DFT results

CuZr2 intermetallic (space group I4/mmm), Au_Cu center, on 1 of 9 sublattice sites; PBEsol; substitutional energy -0.81 eV
(11-20)-oriented AlHfN2F surface (space group P-6m2), 6.6 Å slab; optB88-vdW (remark: doubtful: it includes the strain energy of another functional's geometry); surface energy 1.19 J/m2
RuCuAl intermetallic (space group F-43m); PET-OMAD-S (machine-learned potential); ΔEf 0.24 eV per atom
BiSbSe2Te, P_Te center in a sheet, on 1 of 7 sublattice sites; PBEsol; workfunction 5.52 eV
(1 1 0)-oriented VGeSi surface (space group F222), 8.2 Å slab; PBE; surface energy 1.88 J/m2
(0 1 0)-oriented Ta3CN2 surface (space group Imm2), 4.5 Å slab; r²SCAN; DOS near EF (about ±0.2 eV) 0.893 states/eV per atom
Si9C (space group R3m); Tersoff (force field); shear modulus (VRH average) 53.18 GPa; Hill Young's modulus EH 141.8 GPa; second-order elastic constant C11 230.1 GPa; second-order elastic constant C12 110.7 GPa; second-order elastic constant C13 91.40 GPa; second-order elastic constant C33 226.0 GPa
K2Au3 intermetallic (space group Immm), (1 0 0)-oriented surface, 4.8 Å slab; r²SCAN; average nearest-neighbour interatomic distance 3.025 Å; film thickness t from the outermost nuclear positions 3.586 Å; min. internuclear distance 2.717 Å
ScCd3 intermetallic (space group P63/mmc), Mn_Sc center, on 1 of 6 sublattice sites; PBE; DOS near EF (about ±0.4 eV) 0.561 states/eV per atom; spin polarisation near the Fermi level -5.40 %; net spin magnetization integrated over the cell 3.34 μ_B; maximum local spin moment 3.950 μ_B
InLiO (indium lithium oxide) (space group P4/mmm), Cd_In center, ε_biaxial = -1.5%, strain plane (001) in the ordered-cell basis, doping level 1/8; PBEsol; DOS near EF (about ±0.4 eV) 0.200 states/eV per atom
Ga5As4Sb (space group Cm); PET-OMAD-S+D3(BJ) (machine-learned potential); volume per atom 23.0 A^3/atom
Li2IrReO6 (lithium iridium rhenium oxide) (space group R-3), (11-20)-oriented surface, 5.1 Å slab; HSE06@PBE; E_vac − E_VBM 5.87 eV
C (space group Fmmm); rVV10; volume per atom 9.0 A^3/atom; vs experiment: volume = 8.74 Å³/atom (diffraction)
ordered BaI0.25Cl1.75 (space group Pm); PET-OMAD-S (machine-learned potential); volume per atom 29.7 A^3/atom
wurtzite InN, Ga_In center, on 1 of 18 sublattice sites; revPBE+D3(BJ) (remark: doubtful: it includes the strain energy of another functional's geometry); substitutional energy -0.93 eV
Sc5InN6 (scandium indium nitride) (space group Cmmm), Vac_Sc[0] center (site 3 of 3), 24-atom supercell; r2SCAN0; calculated largest gap near EF 1.443 eV; calculated HOMO-LUMO energy gap ΔEHL 0.000 eV; maximum local spin moment 0.212 μ_B
HfMoCN (space group P3m1), Zr_Hf center, on 1 of 9 sublattice sites; r²SCAN; lattice parameter a 2.993 Å; cell parameter along the c axis 5.766 Å; average distance from the dopant site to its 6 nearest neighbors 2.332 Å; volume change per atom 0.202 %
(11-20)-oriented In2AlNP2 surface (space group P3m1), 7.7 Å slab; PBEsol+D3(BJ); calculated direct gap Eg,dir 1.002 eV
(0 1 0)-oriented TiGeO4 surface (space group Cmmm), 9.6 Å slab; PBE (remark: doubtful: it includes the strain energy of another functional's geometry); surface energy 0.97 J/m2
BN (space group P-6m2), sheet, 4 layers; PBEsol (remark: doubtful); E_vac − E_VBM 5.95 eV
PaSb2 (protactinium antimonide), (100) thin film, thickness ≈ 9 Å, As substituted for the outermost Sb; PBEsol; average nearest-neighbour interatomic distance 2.874 Å; thickness d from the bottommost to the topmost atom 6.325 Å; dNN between a substituted site and the rest of the film 2.785 Å
CoNi3Al4 intermetallic (space group Im-3m), Ni_Al[0] center, 32-atom supercell; r²SCAN; DOS near EF (about ±0.4 eV) 0.389 states/eV per atom; spin polarisation near the Fermi level -4.09 %; maximum local spin moment 1.292 μ_B
HfMoN2 (hafnium molybdenum nitride) (space group P-6m2), (11-20)-oriented surface, 7.2 Å slab; PBEsol; surface energy 1.36 J/m2
HfNbCN (space group R3m), Cl_C center, on 1 of 7 sublattice sites; r²SCAN; DOS near EF (about ±0.4 eV) 0.364 states/eV per atom
wurtzite MgO (space group P63mc), N_O center, doped with 2.78% nitrogen; HSE06; calculated HOMO-LUMO energy gap ΔEHL 2.614 eV; net spin magnetization integrated over the cell 1 μ_B; maximum local spin moment 0.535 μ_B
ordered Hf0.5Zr0.5STe0.25Se0.75 (space group P1); LDA; volume per atom 27.3 A^3/atom
LaY2AlO6 (lanthanum yttrium aluminum oxide) (space group R3); PW91; calculated largest gap near EF 4.108 eV; calculated HOMO-LUMO energy gap ΔEHL 4.108 eV
ordered Cu3Ta0.5Nb0.5Te4 (space group P-42m); PBEsol; calculated largest gap near EF 0.937 eV; calculated HOMO-LUMO energy gap ΔEHL 0.937 eV
HfZr2TiN4 (space group R3m); PBE; ΔEf -1.73 eV per atom
(11-20)-oriented ordered Sn0.5Ge0.25Si0.25 surface (space group P3m1), 6.4 Å film with H-terminated surfaces; LDA; conduction band minimum below the vacuum level 3.50 eV
SnPbGe2Se3S (space group Cm); PET-OMat-S (machine-learned potential) (remark: doubtful: it includes the strain energy of another functional's geometry); enthalpy of mixing ΔH_mix from the Pm end members SnPbGe2Se4 and SnPbGe2S4 9.494 meV/atom
B1 ZnO, H_i[0] center, 32-atom supercell; LDA; calculated largest gap near EF 0.570 eV; calculated HOMO-LUMO energy gap ΔEHL 0.000 eV; vs experiment: undoped ZnO (wurtzite, P63mc): band gap = 3.35 eV (300 K, direct)